Hf$_3$Zr$_2$Sb$_2$ (C2/m, monoclinic) by r²SCAN -> average volume per atom 22.7 Å3/atom
Y$_2$Ga$_5$ (C2/m, monoclinic) by r²SCAN -> average volume per atom 20.1 Å3/atom
Ca$_5$Ir$_2$Bi (I4/mcm, tetragonal) by r²SCAN -> average volume per atom 27.7 Å3/atom
NbV$_2$Se$_4$S$_2$ (P3m1, trigonal) by r²SCAN+rVV10 -> average volume per atom 20.9 Å3/atom
ZrIrCuIn (F$\bar{4}$3m, cubic) by r²SCAN -> average volume per atom 16.9 Å3/atom
NiPtRhO$_6$ (P$\bar{3}$1c, trigonal) by r²SCAN+U -> average volume per atom 10.5 Å3/atom
Ba$_4$Au$_3$Br (Cmmm, orthorhombic) by r²SCAN -> average volume per atom 37.8 Å3/atom
Ba$_3$Y$_2$O$_5$Br$_2$ (I4/mmm, tetragonal) by r²SCAN -> average volume per atom 21.2 Å3/atom
Li$_4$RhSbO$_6$ (C2, monoclinic) by r²SCAN -> average volume per atom 9.3 Å3/atom
KCu$_4$MgV$_3$O$_{13}$ (P2$_1$/m, monoclinic) by r²SCAN+U -> average volume per atom 12.0 Å3/atom; vs experiment: volume = 12.12 Å³/atom (diffraction)
Pr$_2$SiO$_4$(CO$_3$) (P$\bar{1}$, triclinic) by r²SCAN -> average volume per atom 12.5 Å3/atom
Sr2TiMoO6 (No. 47) by r²SCAN+U -> average volume per atom 12.4 Å3/atom